{"formula": "MnPdSeS3", "sg": "Cm", "case": "+1.6% uniaxial strain along [010], other dimensions held", "xc": "DFT (LDA)", "magnetic moment [μ_B/atom]": 0.45}
{"formula": "CoPd2", "sg": "#12", "case": "↑↓↑↓ spin stacking of (010) planes", "xc": "DFT-HSE06", "magnetic moment [μ_B/atom]": 0.00}
{"formula": "NiAlCl6", "sg": "#12", "case": "(100) in-plane biaxial strain of +3%", "xc": "rev-vdW-DF2", "magnetic moment [μ_B/atom]": 0.12}
{"formula": "PuSi", "sg": "#62", "measured": "saturation moment per atom 0.165 μB (saturation magnetisation)", "xc": "DFT-r2SCAN", "magnetic moment [μ_B/atom]": 2.96}
{"formula": "Fe4Sb5O13", "sg": "#2", "case": "in the unit cell of Fe4As5O13", "xc": "mBEEF", "magnetic moment [μ_B/atom]": 0.86}
{"formula": "MnNi6Zn", "sg": "P4/mmm", "xc": "MS1", "magnetic moment [μ_B/atom]": 0.82}
{"formula": "ScIrCoGe", "sg": "#216", "case": "in the unit cell of ScIrCoSn", "xc": "r2SCAN+rVV10", "magnetic moment [μ_B/atom]": 0.27}
{"formula": "MnPt5", "sg": "Cmmm", "xc": "WC", "magnetic moment [μ_B/atom]": 0.73}